## Cu2HgTiSe2Te2 (C2)
MACE-MPA-0 (machine-learned potential) results
G_VRH: 12.89 GPa
Young's modulus (Voigt–Reuss–Hill average): 35.19 GPa
ν_VRH: 0.365
polycrystalline longitudinal elastic wave velocity v_l: 3.164 km/s
shear sound speed (polycrystalline): 1.460 km/s
Debye characteristic temperature from elastic data: 163.1 K

## lutetium monotelluride (P6₃/mmc)
MACE-MPA-0 (machine-learned potential) results
volume per atom: 27.8 A^3/atom
experimental value: LuTe (Fm-3m): volume = 26.48 Å³/atom (diffraction)